Task: estimate the r2SCAN+rVV10 result for trigonal Co2 Ga1 S6 Ta1 in P-3m1, trigonal.
Answer: magnetic moment 0.00 Bohr magnetons per atom

Task: estimate the r2SCAN+rVV10 result for GeSe3 in Cc.
Answer: calculated density 4.71 g cm⁻³ and cohesive energy of the solid 3.24 eV/atom
Measurements on GeSe3 (amorphous) find a density of 4.355 g/cm³ (293 K).

Q: What does r2SCAN give for orthorhombic ordered Ba0.5Ca0.5S in Pnma, orthorhombic?
A: The volume per atom is 28.4 Å^3/atom.

Q: What does r2SCAN+rVV10 give for trigonal Co1 Mo1 Se4 in P3m1, trigonal?
A: The calculated density is 6.69 g cm⁻³, the cohesive energy of the solid is 4.14 eV/atom and the density of states at the Fermi level is 0.367 per eV per atom.

Q: What does r2SCAN give for hexagonal N3 W2 in P63/mcm, hexagonal?
A: The volume per atom is 10.8 Å^3/atom.

Task: estimate the r2SCAN result for orthorhombic Al1 I1 Te2 in I212121, orthorhombic.
Answer: volume per atom 40.4 Å^3/atom

Task: estimate the derived from the RPA on the volume (on r2SCAN's orbitals) result for La3GaO6 in Cmc21.
Answer: theoretical density from the RPA equilibrium volume 6.14 g cm⁻³

Task: estimate the r2SCAN result for rhombohedral Al1 Mo1 O3 in R-3, rhombohedral.
Answer: calculated density 5.83 g cm⁻³, formation energy with respect to competing phases 54 meV per atom and cohesive energy of the solid 6.10 eV/atom

Q: What does r2SCAN+rVV10 give for triclinic B4 Cl1 I1 O8 Pr2 in P1, triclinic?
A: The calculated density is 4.60 g cm⁻³ and the formation energy with respect to competing phases is 24 meV per atom.

Q: What does r2SCAN give for rhombohedral Hf1 La2 O4 in R-3m, rhombohedral?
A: The formation energy per atom is -3.40 eV/atom.

Q: What does r2SCAN+rVV10 give for tetragonal H4 Mn1 N2 in I-42d, tetragonal?
A: The maximum local magnetic moment is 3.96 μ_B, the net magnetization is 0.00 T and the FM stabilisation energy against the most favourable competing order is -119 meV per magnetic atom.

Q: What does r2SCAN give for tetragonal Al8 La1 Mn4 in I4/mmm, tetragonal?
A: The magnetic moment is 0.00 Bohr magnetons per atom.

Q: What does r2SCAN give for monoclinic O7 Tl2 W2 in P21/c, monoclinic?
A: The magnetic moment is 0.00 Bohr magnetons per atom.

Q: What does r2SCAN give for Ta2O2N in P3?
A: The net magnetization is 0.00 T, the absolute DOS spin polarization at EF is 0.00 % and the FM stabilisation energy against the most favourable competing order is -22 meV per magnetic atom.

Task: estimate the r2SCAN+rVV10 result for tetragonal Cu3 Ga2 In3 P2 S6 in P-42c, tetragonal.
Answer: formation energy per atom -0.59 eV/atom

Q: What does r2SCAN give for tetragonal Au1 Fe1 Pd6 (101) in I41/amd, tetragonal?
A: The surface formation energy is 1.55 J m⁻².

Task: estimate the r2SCAN+rVV10 result for orthorhombic Li1 S6 Ta1 Y2 in Pnma, orthorhombic (spin polarisation off).
Answer: formation energy per atom -1.79 eV/atom

Task: estimate the r2SCAN+rVV10 result for tetragonal In1 Se2 Te1 in P42212, tetragonal.
Answer: magnetic moment 0.00 Bohr magnetons per atom

Q: What does r2SCAN give for tetragonal Hf1 Rh1 V6 in P4/nmm, tetragonal?
A: The formation energy per atom is -0.18 eV/atom.

Task: estimate the r2SCAN result for tetragonal Co1 Sn2 in I4/mcm, tetragonal.
Answer: volume per atom 18.1 Å^3/atom
Experimentally, it has a volume of 18.42 Å³/atom (diffraction).

Task: estimate the r2SCAN result for triclinic LiAgSn2F10·2H2O (001) in P1, triclinic.
Answer: surface formation energy 0.11 J m⁻²

Q: What does r2SCAN+rVV10 give for triclinic Al1 Bi1 Mn1 Sc2 in P1, triclinic?
A: The calculated density is 5.85 g cm⁻³, the formation energy with respect to competing phases is 81 meV per atom, the cohesive energy of the solid is 4.15 eV/atom and the density of states at the Fermi level is 0.50 per eV per atom.

Q: What does PBEsol give for V3Ni2Si in Fd-3m?
A: The formation energy per atom is -0.33 eV/atom.

Q: What does r2SCAN give for hexagonal Nb2 O5 Si1 in P63/mmc, hexagonal?
A: The formation energy per atom is -2.40 eV/atom.